Al4GaO20Sb5 in C2/m, #12 by r²SCAN -> r2SCAN high-frequency relative permittivity 3.76
stibioclaudetite (AsO3Sb) by r²SCAN+rVV10 -> theoretical direct band gap 2.78 eV, theoretical E_g (with SOC) 2.76 eV
NaCl-type BrCu by r²SCAN+rVV10 -> average volume per atom 18.8 A^3/atom; vs lab value: BrCu (F-43m): volume 23.09 Å³/atom (diffraction)
H3HfTi in C2/m, #12 by r²SCAN -> D_calc 8.23 g/cc, energy relative to competing phases 9 meV/atom, E_coh 4.11 eV atom⁻¹, D(E_F) 0.18 per eV per atom